First-principles data

At the PBEsol level, Ag substituting for Pt in BaPtSnGe2 (I4mm) (1 in 5) shows a near-Fermi-level density of states (DOS, window half-width ≈ 0.4 eV) of 0.349 states/eV per atom.
According to SCAN, v<sub>Al</sub><sup>0</sup> in Ag2 Al1 Ca1 S4 (I-42m, #121) (32-atom supercell) has a near-Fermi-level density of states (DOS, window half-width ≈ 0.4 eV) of 0.321 states/eV per atom.
According to PBEsol, v<sub>Mg</sub><sup>0</sup> (site 3 of 3) in Au6 Hf1 Mg5 (P-1, #2) (24-atom supercell) has a near-Fermi-level density of states (DOS, window half-width ≈ 0.4 eV) of 0.387 states/eV per atom.
At the HSE06 level, a neutral Sc vacancy in LaScGa6 (P4/mmm) (32-atom cell) shows a near-Fermi-level density of states (DOS, window half-width ≈ 0.4 eV) of 0.387 states/eV per atom.
According to HSE06, Au5 Cu3 (Cmmm, #65) has a near-Fermi-level density of states (DOS, window half-width ≈ 0.4 eV) of 0.238 states/eV per atom.
According to PBEsol, C<sub>N</sub> (site 4 of 6) in Hf3 N6 Nb1 Ta2 (P3m1, #156) (1-in-24 replacement) has a near-Fermi-level density of states (DOS, window half-width ≈ 0.4 eV) of 0.295 states/eV per atom.
According to v2-sregTM, Fe3 Ga1 (Cmcm, #63) has a near-Fermi-level density of states (DOS, window half-width ≈ 0.4 eV) of 0.680 states/eV per atom, a near-E<sub>F</sub> spin polarization of -18.01 % and a highest spin moment of any atom of 2.260 μB. In the lab, Fe3 Ga1 (Fm-3m) shows an ordered moment of 1.7 μB (for Fe).
At the rMS-RPBEl level, H<sub>O</sub> (4-fold site) in Ca1 Cu2 O3 (Pmmn, #59) (4.17% H-doped) shows a near-Fermi-level density of states (DOS, window half-width ≈ 0.4 eV) of 0.271 states/eV per atom.
According to PBEsol, Pd substituting for Ta in L12 TaCo3 (Pm-3m) (1 in 8) has a near-Fermi-level density of states (DOS, window half-width ≈ 0.4 eV) of 1.181 states/eV per atom, a near-E<sub>F</sub> spin polarization of -29.89 %, a total magnetization of the cell of 16.14 μB and a highest spin moment of any atom of 0.914 μB.
At the AM05 level, Al<sub>Ti</sub><sup>0</sup> in Al3 Ti1 (R-3m, #166) (36-atom supercell) shows a near-Fermi-level density of states (DOS, window half-width ≈ 0.4 eV) of 0.519 states/eV per atom.
At the PBEsol level, TiCu3O4 (Cm) shows a near-Fermi-level density of states (DOS, window half-width ≈ 0.4 eV) of 0.497 states/eV per atom.
At the HSEsol level, Al4 Ga1 In1 Y2 (P4/mmm, #123) shows a near-Fermi-level density of states (DOS, window half-width ≈ 0.4 eV) of 0.281 states/eV per atom and a mixing enthalpy with respect to P4/mmm YGaAl<sub>2</sub> and P4/mmm YInAl<sub>2</sub> of 2.375 meV/atom.
At the HSE06 level, Pt<sub>Ni</sub> in Ni3 W1 (Pm-3n, #223) (16.7% Pt-doped) shows a near-Fermi-level density of states (DOS, window half-width ≈ 0.4 eV) of 0.308 states/eV per atom.
At the HSE06 level, Ga substituting for B in CaPt3B (P-6m2) (1 in 6) shows a near-Fermi-level density of states (DOS, window half-width ≈ 0.4 eV) of 0.167 states/eV per atom.
At the r²SCAN+SOC level, a neutral Cu vacancy (site 2 of 3) in ZrCu7Al5 (Cm) (26-atom cell) shows a near-Fermi-level density of states (DOS, window half-width ≈ 0.4 eV) of 0.320 states/eV per atom.
At the HSE12s level, a neutral Ti vacancy (next to 1 Ir, 4 Rh and 9 Ti) in Ti4IrRh (P4/mmm) (24-atom cell) shows a near-Fermi-level density of states (DOS, window half-width ≈ 0.4 eV) of 0.553 states/eV per atom.
At the HISS level, Cu<sub>Au</sub> (site 1 of 3) in Au4 Ba3 (R-3, #148) (1-in-16 replacement) shows a near-Fermi-level density of states (DOS, window half-width ≈ 0.4 eV) of 0.496 states/eV per atom.
According to r²SCAN+rVV10, VNi12Sb3 (P4/mmm) has a near-Fermi-level density of states (DOS, window half-width ≈ 0.4 eV) of 0.811 states/eV per atom.
According to r²SCAN, Ta<sub>Ti</sub> (next to 6 Ga, 2 Ti and 4 Zn) in Ga5 Ti5 Zn2 (C2/m, #12) (6.67% Ta-doped) has a near-Fermi-level density of states (DOS, window half-width ≈ 0.4 eV) of 0.534 states/eV per atom.
At the vdW-DF3-opt1 level, ordered Hf<sub>0.5</sub>Zr<sub>1.5</sub>S<sub>3</sub> (C2/m, #12) shows a near-Fermi-level density of states (DOS, window half-width ≈ 0.4 eV) of 0.410 states/eV per atom.
According to r²SCAN, Pt<sub>Pd</sub><sup>0</sup> in In1 Pd1 Pt1 (C2/m, #12) (36-atom supercell) has a near-Fermi-level density of states (DOS, window half-width ≈ 0.4 eV) of 0.340 states/eV per atom.
At the SG4 level, Ag1 Au3 Sn1 (C2/c, #15) shows a near-Fermi-level density of states (DOS, window half-width ≈ 0.4 eV) of 0.280 states/eV per atom.
According to GFN1-xTB (tight binding), Si7C3 (Cm) has a near-Fermi-level density of states (DOS, window half-width ≈ 0.4 eV) of 0.098 states/eV per atom.
According to HISS+SOC, Au1 C1 Rh1 Sr2 (P4/mmm, #123) has a near-Fermi-level density of states (DOS, window half-width ≈ 0.4 eV) of 0.274 states/eV per atom.